Compound  Space group  Theory  Result  observed
cubic Fe7Ir  No. 229  DFT-r2SCAN  mean atomic volume 12.2 A^3/atom  -
trigonal MgCd2As2  No. 164  DFT-r2SCAN  formation energy -0.34 eV/atom  -
trigonal CaSn2N2  No. 164  DFT-r2SCAN  net magnetic moment μ 0.00 μ_B/atom  -
hexagonal LaNiSnH2  No. 194  r²SCAN+rVV10  formation energy -0.66 eV/atom  -
RbKSe2  P-62m  DFT-HSE06  theoretical bandgap energy 1.85 eV  -
orthorhombic SnSO4 (tin(II) sulfate)  No. 62  an independent-particle absorption spectrum (r²SCAN+rVV10, shifted to HSE06's gap)  optical birefringence at 589 nm 0.038; 589 nm refractive index 1.89; theoretical optical absorption edge minus bandgap 0.24 eV  -
orthorhombic AuSi  No. 63  DFT-r2SCAN  formation energy 0.23 eV/atom  -
tetragonal NaAlSe2  No. 122  DFT-HSE06  mean atomic volume 26.6 A^3/atom  NaAlSe2 (C2/c): volume 24.88 Å³/atom (diffraction)
Sc2SnSe4  Pnma  r²SCAN+rVV10  formation energy -1.52 eV/atom  -
beta-zinc(II) oxalate  -  r²SCAN+rVV10  D_calc 3.62 g/cm³; E_compound − E_competing phases 85 meV/atom; energy of cohesion 5.44 eV/atom  -
monoclinic LiZnBO3  No. 15  DFT-r2SCAN  m*_DOS,e 0.52 m0; m*e along the lightest axis 0.46 m0; electron effective mass in the heaviest direction 0.57 m0; splitting between the lowest and next conduction bands at the conduction band minimum 1.77 eV; DOS effective mass md* for holes 4.24 m0; effective hole mass mh* along the direction of smallest mass 2.57 m0  -
w-boron nitride  No. 186  r²SCAN, of the electrons alone  linear birefringence 0.036; refractive index n 2.111  BN (cubic, F-43m): refractive index 2.12; BN (hexagonal layered (hBN), P63/mmc): size of the birefringence 0.9 (single crystal, at 250 nm, optically negative, imaging spectroscopic ellipsometry)